Sc-Cu-Ga compound Sc$_{2}$CuGa$_{2}$ (C2/m), (0 1 0) surface plane, film thickness 4.1 Å / PBEsol / work function: 4.0 eV
Nb8As3P5 (Cmm2), neutral Nb vacancy (site 3 of 5), 32-atom cell, from the pure elements / rev-vdW-DF2 (remark: doubtful: it includes the strain energy of another functional's geometry) / formation energy: 4.5 eV
Nb-V-Mn compound NbVMn$_{2}$ (P4/mmm) / HSE06 / density of states within about 0.2 eV of the Fermi level: 0.235 states/eV per atom
barium lead niobium oxide Ba$_{2}$PbNb$_{2}$O$_{8}$ (R$\bar{3}$m) / r²SCAN / volume: 17 Å³ per atom
platinum niobium selenide PtNb$_{2}$Se$_{6}$ (C2/m), 2D sheet, 2L / BEEF-vdW / density of states within about 0.2 eV of the Fermi level: 0.204 states/eV per atom
MoTi$_{3}$C$_{3}$N (R3m), (11$\bar{2}$0) surface plane, film thickness 6.0 Å / HSE06 / density of states within about 0.2 eV of the Fermi level: 0.332 states/eV per atom
gallium(II) oxide (GaO) (Immm), (0 1 0) surface plane, film thickness 6.0 Å / HSE06 / calculated smallest direct gap: 3.184 eV
gold silver antimonide AuAgSb (F$\bar{4}$3m), (1 1 0) surface plane, film thickness 9.1 Å / HSE06 (remark: doubtful: it includes the strain energy of another functional's geometry) / surface energy: 0.5 J/m²
hafnium iron silicide Hf$_{2}$FeSi$_{2}$ (C2/m), neutral vacancy on the Hf sublattice (10-fold site), calculated in a cell of 30 atoms / PBEsol / density of states within about 0.4 eV of the Fermi level: 0.619 states/eV per atom
copper(II) hexafluorozirconate (CuZrF$_{6}$) (C2/m), (0 0 1) surface plane, film thickness 12.4 Å / r²SCAN / net magnetic moment: 0.1 μB per atom
Sc-Ti-Co compound ScTi$_{5}$Co$_{6}$ (Immm), (0 0 1) surface plane, film thickness 18.9 Å / r²SCAN (remark: doubtful) / work function: 4.3 eV
scheelite-type ScVO4 (I41/a), Cr substituting for V, 1 in 4 / HSE06 (remark: doubtful) / calculated widest gap near the Fermi level: 2.473 eV [experiment: undoped ScVO4 (I41/amd): optical gap 3.49 eV (77 K, lowest band of the luminescence excitation spectrum)]
VSn2, (0001) film, about 7 Å thick / LDA / net magnetic moment: 0.5 μB per atom
ZrHfCN (P4mm), neutral vacancy on the Hf sublattice (next to 4 C and 2 N), relative to the pure elements, supercell of 48 atoms / r2SCAN+SOC (remark: doubtful: it includes the strain energy of another functional's geometry) / formation energy: 5.8 eV
Mg-Y-Co compound Mg$_{3}$Y$_{4}$Co$_{2}$ (P2/m) / HSE06 / density of states within about 0.4 eV of the Fermi level: 0.565 states/eV per atom
copper germanium selenide (Cu$_{2}$GeSe$_{3}$) (P31m), neutral vacancy on the Cu sublattice (site 2 of 2), relative to the pure elements, supercell of 36 atoms / r2SCAN+SOC (remark: doubtful: it includes the strain energy of another functional's geometry) / formation energy: 0.3 eV